First-principles data

tetragonal In₂GaP₃ (indium gallium phosphide) (I4̄m2) by DFT-LDA -> C33 112.7 GPa, C44 50.66 GPa, Poisson's ratio (Voigt–Reuss–Hill average) 0.282, empirically predicted hardness HV 5.864 GPa, polycrystalline P-wave velocity 5.208 km s⁻¹, aggregate shear-wave velocity VS 2.869 km s⁻¹
Si2CGe (P-4m2) by GGA-PBEsol -> unit cell dimension a 3.412 Å, lattice constant c 5.114 Å, density 3.926 g/cc, mean NN distance 2.058 Å
ZrRu2Nb2N5 (Imm2), at 10 GPa by MACE-MPA-0 (machine-learned potential) -> volume 10.5 Å³/atom
SrBi₂Te₄ (strontium bismuth telluride), 2D form by GGA-PBEsol -> electron affinity (EA) 4.46 eV
tetragonal ordered PbZr₀.₅Ti₀.₅O₃ (P4/mmm), starting from the P4/mmm structure by SevenNet-l3i5 (machine-learned potential) -> Voigt–Reuss–Hill shear modulus 78.18 GPa, Young's modulus E in the Hill approximation 202.2 GPa, C11 268.9 GPa, C12 126.0 GPa, C13 99.25 GPa, C33 279.1 GPa [experimental value: PbZr0.5Ti0.5O3 (alloy): shear modulus = 30 GPa (ceramic, sample possibly porous)]
ordered WS₁.₅Se₀.₅, 2D form by GGA-PBEsol (remark: doubtful) -> electron affinity (EA) 3.51 eV
orthorhombic Mn₇Fe₄CuO₁₆ (manganese iron copper oxide) (C222) by PBE+U -> maximum local spin moment 4.530 μ_B
trigonal As₂Ge₂Te₅ (P3̄m1), (0001) biaxial strain, ε = -1.2% by rVV10 -> hole effective mass (harmonic mean over directions) 0.134 m_e
monoclinic ordered Si₀.₈₇₅Ge₀.₁₂₅ (Cm) by GGA-PBEsol -> calculated smallest direct gap 0.571 eV
HfZr3S8 (C222) by GGA-PBE -> volume 24.1 Å³/atom
cubic CrGa₂O₄ (chromium gallium oxide) (Fd3̄m) by revPBE (remark: not the ground state; doubtful: it includes the strain energy of another functional's geometry) -> formation enthalpy -1.52 eV/atom
hexagonal Ni-Fe compound NiFe₉ (P6̄m2) by GGA-PBEsol -> net magnetic moment μ 0.16 μB per atom [experimental value: Fe0.9Ni0.1 (alloy, Im-3m): saturation moment per atom = 2.26 μB]
orthorhombic BrF₅Pb₃ (Cmc2₁), P = 4.5 GPa by GGA-PBEsol -> volume 17.3 Å³/atom
Sn4S6SeTe (P3m1) by PBE+D3(BJ) -> formation enthalpy -0.20 eV/atom
TaGe (P63/mmc) by PET-MAD-S 1.6 (machine-learned potential) (remark: without LO-TO splitting) -> highest phonon wavenumber at q = 0 (without LO–TO splitting) 311 cm⁻¹
orthorhombic CdHgZnTe₃ (cadmium mercury zinc telluride) (Imm2), (001) biaxial strain, ε = -3% by r²SCAN -> unit cell dimension a 4.384 Å, lattice parameter b 4.393 Å, lattice constant c 20.07 Å, density 6.542 g/cc, mean NN distance 2.731 Å, shortest Te–X distance (X in the first shell) 2.652 Å
rhombohedral Li₂SnMoO₆ (lithium tin molybdenum oxide) (R3) by HSE -> calculated bandgap energy 3.54 eV
rhombohedral ordered Mg₀.₅Zn₀.₅O (R3m), P = 6 GPa by r²SCAN -> CBM effective mass 0.30 m_e
orthorhombic AsGe₂Sn (Pmm2), P = 8 GPa by GGA-PBEsol -> average Fermi velocity 9.829 10⁵ m/s
L12 Au₃Pt by r²SCAN -> bulk modulus B0 178 GPa
orthorhombic Pb₃SSn₃Te₅ (Pmmm) by HSEsol (remark: doubtful: the gap is so narrow that the bands may be crossed or inverted) -> calculated bandgap energy 0.13 eV
β-CrPO4 (Cmcm) by DFT-LDA (remark: not the ground state) -> volume 9.9 Å³/atom [experimental value: CrPO4 (Imma): volume = 11.74 Å³/atom (diffraction)]
rutile SnO2 (P42/mnm) by GGA-PBEsol -> formation enthalpy -1.78 eV/atom [experimental value: formation enthalpy = -580.7 kJ/mol, or -2.006 eV/atom (tetragonal, 298 K)]
cubic CoMgCr₄O₈ (cobalt magnesium chromium oxide) (F4̄3m) by GGA-PBEsol (remark: not the ground state) -> volume 10.2 Å³/atom